Benchmark for Yb2CdS4 (Fd-3m)

### Band gap
| source | value | notes |
|---|---|---|
| B3LYP | 1.73 eV | calculated |
| r2SCAN, corrected for spin-orbit coupling | 0.00 eV | calculated |
| PBE0 | 2.81 eV | calculated |
| PBEsol-1/2, on the r2SCAN structure | 0.00 eV | calculated |
| PBE | 0.00 eV | calculated |
| optB86b-vdW | 0.00 eV | calculated |
| HSEsol | 1.98 eV | calculated |
| HSE06 | 2.14 eV | calculated |
| HLE17, on the r2SCAN structure | 0.00 eV | calculated |
| LDA | 0.00 eV | calculated |
| r2SCAN | 0.00 eV | calculated |
| PBEsol | 0.00 eV | calculated |
| vdW-DF2 | 0.00 eV | calculated |
| AM05 | 0.00 eV | calculated |
| lab | 2.5 eV | optical gap, spinel, approximate, optical absorption |
| lab | 2.4 eV | powder, 300 K, optical |

### Volume
| source | value | notes |
|---|---|---|
| r2SCAN+D3 | 24.18 Å³/atom | calculated |
| LDA | 22.99 Å³/atom | calculated |
| BEEF-vdW | 25.96 Å³/atom | calculated |
| optB88-vdW | 24.9 Å³/atom | calculated |
| vdW-DF2 | 26.85 Å³/atom | calculated |
| rVV10 | 25.18 Å³/atom | calculated |
| B3LYP | 25.51 Å³/atom | calculated |
| PBE0 | 24.55 Å³/atom | calculated |
| HSE06 | 24.57 Å³/atom | calculated |
| PBE | 25.1 Å³/atom | calculated |
| r2SCAN+D4 | 24.3 Å³/atom | calculated |
| PBEsol | 23.83 Å³/atom | calculated |
| r2SCAN | 24.55 Å³/atom | calculated |
| PBE+D3 | 24.14 Å³/atom | calculated |
| lab | 24.24 Å³/atom | diffraction |

### Lattice constant a
| source | value | notes |
|---|---|---|
| PBE0 | 11.12 Å | calculated |
| PBE | 11.2 Å | calculated |
| r2SCAN | 11.12 Å | calculated |
| LDA | 10.88 Å | calculated |
| optB88-vdW | 11.17 Å | calculated |
| B3LYP | 11.26 Å | calculated |
| revTPSS | 11.18 Å | calculated |
| OFR2 | 11.03 Å | calculated |
| r2SCAN+D3 | 11.06 Å | calculated |
| vdW-DF-cx | 11.05 Å | calculated |
| BEEF-vdW | 11.33 Å | calculated |
| AM05 | 11.04 Å | calculated |
| PBEsol | 11.01 Å | calculated |
| HSE06 | 11.12 Å | calculated |
| lab | 11.068 Å | spinel |
| lab | 11.072 Å | diffraction |
| lab | 11.04 Å | spinel |